Calculated properties

With revTPSS, we obtain for NbSc2Mg2 (space group I4/mmm) a calculated energy band gap of 0.0 eV. Calculations on C7H3F2N (space group P21/m) (at 1.5 GPa) with HSE06+D3 yield a calculated energy band gap of 4.3 eV. Calculations on In5RuSc (space group P4/mmm) with r²SCAN yield a calculated energy band gap of 0.0 eV. Calculations on W2Mo2Se3Te5 (space group P3m1) with HSE06@PBE yield a calculated energy band gap of 1.1 eV. Calculations on AlMn3V2 (space group Cmmm) with rVV10 (remark: doubtful) yield a calculated energy band gap of 0.0 eV. Calculations on BiCaPO6 (space group P312) with LMBJ yield a calculated energy band gap of 3.0 eV. Calculations on V2Mo2C3 (space group R3m) (at 8 GPa) with MS-PBEl yield a calculated energy band gap of 0.0 eV. With MS-PBEl, we obtain for RhSbS (space group Pmn21) (+1.5% uniaxial strain along [100], other dimensions held) a calculated energy band gap of 0.1 eV. With HSE06, we obtain for Nb3Ta2Mo2 (space group R-3m) a calculated energy band gap of 0.0 eV. With GGA-PBEsol, we obtain for V2Pb3SrO8 (space group Amm2) (lattice parameters set to Ba3SrV2O8 values) a calculated energy band gap of 0.0 eV. With HSE06, we obtain for ZnCaBaSe3 (space group Cm) a calculated energy band gap of 2.7 eV. With LDA, we obtain for Cu3Au4Pt (space group Pmmm) a calculated energy band gap of 0.0 eV. With HSE06, we obtain for InAgSe2 (space group Fdd2) a calculated energy band gap of 0.9 eV. When InAgSe2 (chalcopyrite, I-42d) is measured, the band gap is 1.2 eV (298 K). Calculations on NiPt5Ge3 (space group Amm2) with PBEsol+DMFT yield a calculated energy band gap of 0.0 eV. With HISS, we obtain for Co3WMo (space group Cc) a calculated energy band gap of 0.0 eV. Calculations on TaCr3Cu2S8 (space group R-3m) (parallel spins) with HSE06 yield a calculated energy band gap of 0.0 eV. Calculations on MoF6 (space group Pnma) (+0.75% [001] uniaxial strain) with M05-2X yield a calculated energy band gap of 9.6 eV. With BEEF-vdW, we obtain for Cs3SbO4 (space group Imm2) a calculated energy band gap of 2.7 eV. Calculations on In2AlAs2Sb (space group P-3m1) with GGA-PBEsol yield a calculated energy band gap of 0.0 eV. Calculations on ordered AgIn0.5Ga0.5S2 (space group I-42m) with CAM-B3LYP yield a calculated energy band gap of 4.2 eV. Calculations on C7H5NTe5 (space group P-1) with r²SCAN+D3(BJ) (remark: doubtful: the cells may differ in a second way, such as a distortion that only some of them made, so their differences needn't come from the stated change) yield a calculated energy band gap of 0.2 eV. With HSE03, we obtain for alpha-CaF2 (+3% (110) biaxial strain) a calculated energy band gap of 8.8 eV. Experimentally, unstrained CaF2 (Fm-3m) has a band gap of 11.8 eV. With HSE06, we obtain for Ga2In (space group I4/mmm) (lattice parameters set to InSn2 values) (remark: doubtful: it relaxed to a cell whose proportions differ from the given one's by over 8%) a calculated energy band gap of 0.0 eV. Calculations on RhKBr6 (space group R-3) with LDA (remark: doubtful: a missing or small moment may come from starting with too little spin, or none) yield a calculated energy band gap of 0.0 eV. With MN12-SX, we obtain for CdCaOS (space group P6_3mc) (+0.5% [0001] uniaxial strain) a calculated energy band gap of 2.7 eV. Calculations on CoV4Ta5 (space group P4/mmm) (lattice parameters set to Ta5Mn4Co values) with GGA-PBEsol yield a calculated energy band gap of 0.0 eV. With revTPSS, we obtain for C18H8Se4 (space group P2_1/c) (lattice parameters set to C18H8S4 values) a calculated energy band gap of 1.8 eV. With optPBE-vdW, we obtain for Cu7ScO12 (space group Im-3) (-1.5% (110) biaxial strain) a calculated energy band gap of 0.0 eV. Calculations on a sheet of B2NSb (+1.5% biaxial strain in its plane) with LDA (remark: doubtful: the gap is so narrow that the bands may be crossed or inverted) yield a calculated energy band gap of 0.1 eV. Calculations on V6PdGa (space group Pm-3) (on the lattice of Cr6PdGa) with GGA-PBEsol yield a calculated energy band gap of 0.0 eV. Calculations on NbTaZr (space group P3m1) with HSE06 yield a calculated energy band gap of 0.0 eV. Calculations on Se (space group C2/c) (at 4 GPa) with TASK yield a calculated energy band gap of 0.8 eV. When Se (hexagonal tellurium structure) at ambient pressure is measured, the band gap is 1.8 eV (298 K).